Crystal	Symmetry	Case	Method	Remark	Result	experiment
tetragonal BaSrIn2Al2Te8	P422	-	r²SCAN0	-	theoretical min. direct gap 2.642 eV	-
triclinic C10H9BrN2O	P-1	-	CAM-B3LYP	-	theoretical min. direct gap 6.906 eV	-
anti-K2NiF4-type Ca4Bi2O	-	ε_[100] = +1.5%, uniaxial	MGGAC	-	theoretical min. direct gap 1.777 eV	-
ScIn2YN4	Pmm2	on the lattice of ScGa2YN4	optB88-vdW	-	theoretical min. direct gap 2.177 eV	-
tetragonal MgIn2Se4	P-42m	-	HSE	-	theoretical min. direct gap 2.057 eV; directional harmonic mean hole mass ⟨1/m_h*⟩⁻¹ 0.452 m0	-
SnMoS4	-	sheet, +0.8% biaxial strain in its plane	DFT-LDA	doubtful: the gap is so narrow that the bands may be crossed or inverted	theoretical min. direct gap 0.353 eV	-
Al8N4AsP3	Cm	+2.25% uniaxial strain along [010]	TPSSh	-	theoretical min. direct gap 0.762 eV	-
chalcopyrite ZnSiAs2	I-42d	-	HSE	-	theoretical min. direct gap 1.819 eV	smallest direct gap = 2.13 eV (chalcopyrite, 300 K, A transition, pseudodirect material)
monoclinic PbH4	C2/c	-	GW (G0W0@r²SCAN)	-	theoretical min. direct gap 6.860 eV	-
tetragonal CaC4O4	I4_1/amd	ε_[100] = +1.6%, uniaxial	LAK	-	theoretical min. direct gap 4.487 eV	-
InAl6Sb7	R3	on the lattice of InGa6Sb7	r²SCAN	-	theoretical min. direct gap 1.866 eV	-
trigonal Mg4HfSiO8	P3m1	-	DD-r²SCANH	-	theoretical min. direct gap 7.712 eV; 50th-percentile optical transition energy 14.28 eV	-
monoclinic Li3VO4	C2/m	-	HSE	-	theoretical min. direct gap 2.243 eV	Li3VO4 (Pmn21): optical gap = 3.87 eV (single crystal, UV-visible transmission edge)
orthorhombic Pb3SnSeTe2S	Pmm2	biaxially strained by +0.8% in the (001) plane	HSE	-	theoretical min. direct gap 0.491 eV; total energy per atom referenced to zero strain 1.175 meV atom⁻¹; mean in-plane stress (negative in compression) 0.741 GPa	-
orthorhombic ZrS3	Cmcm	-	HSE06+D3	-	theoretical min. direct gap 1.874 eV; directional harmonic mean hole mass ⟨1/m_h*⟩⁻¹ 0.858 m0	ZrS3 (P21/m): hole mass = 0.87 m_e (along b, nano-ARPES); ZrS3 (ZrSe3 type, P21/m): smallest direct gap = 2.57 eV (single crystal, E perpendicular to b, optical absorption)
tetragonal CdSn3O4	I4mm	external pressure of 6 GPa	r²SCAN+D3(BJ)	-	theoretical min. direct gap 1.295 eV	-
W2Mo2S5Te3	P3m1	-	PBE0-1/3	-	theoretical min. direct gap 2.166 eV	-
rhombohedral RbK2Cu3Bi2	R-3m	-	HSE	-	theoretical min. direct gap 1.732 eV; G_H 9.70 GPa; modulus of elasticity (Hill average) 24.70 GPa; elastic constant C11 30.97 GPa; elastic constant C12 10.48 GPa; elastic constant C13 11.94 GPa	-
FeGa3	P42/mnm	+2.25% shear strain between [100] and [001]	HSE	-	theoretical min. direct gap 1.500 eV	-
monoclinic CaK2I4	C2/m	-	GW (G0W0@r²SCAN)	-	theoretical min. direct gap 6.245 eV	-
tetragonal CaBi2Ta2O9	I4/mmm	-	HSE	-	theoretical min. direct gap 4.123 eV; 50th-percentile optical transition energy 7.965 eV	-
monoclinic CsRb2I3Br6	C2/m	-	DFT-LDA	-	theoretical min. direct gap 1.788 eV	-
LaAu2ScO4	C2/m	-	r²SCAN	-	theoretical min. direct gap 2.721 eV	-
trigonal Ba2CaSb2	P-3m1	-	HSE12	-	theoretical min. direct gap 1.156 eV; directional harmonic mean hole mass ⟨1/m_h*⟩⁻¹ 0.321 m0	-
orthorhombic C4H16Cl6N2Pt	Immm	ε_[100] = -0.8%, uniaxial	HSE06+D3(BJ)	-	theoretical min. direct gap 3.575 eV	-
triclinic Ag4SiGeS6	P1	ε_[100] = -1%, uniaxial	GGA-PBEsol	-	theoretical min. direct gap 0.749 eV	-
monoclinic C5H4F2OS2	C2/c	biaxially strained by +1.5% in the (100) plane	rVV10	-	theoretical min. direct gap 3.085 eV	-
cubic Cs2CuAsCl6	Fm-3m	-	HSE	-	theoretical min. direct gap 2.887 eV	-
Mg4CdZnS6	P2/m	at 2 GPa	r²SCAN	-	theoretical min. direct gap 2.311 eV	-
orthorhombic CsPbBr3	Pnma	-1.5% biaxial strain in the (010) plane, other dimensions held	GGA-PBEsol	-	theoretical min. direct gap 2.795 eV	-
monoclinic Al7P6Sb	Cm	external pressure of 0.5 GPa	r²SCANh	-	theoretical min. direct gap 1.297 eV	-
monoclinic LiLu2NbO6	P2_1/c	-	HISS+SOC	-	theoretical min. direct gap 6.081 eV	-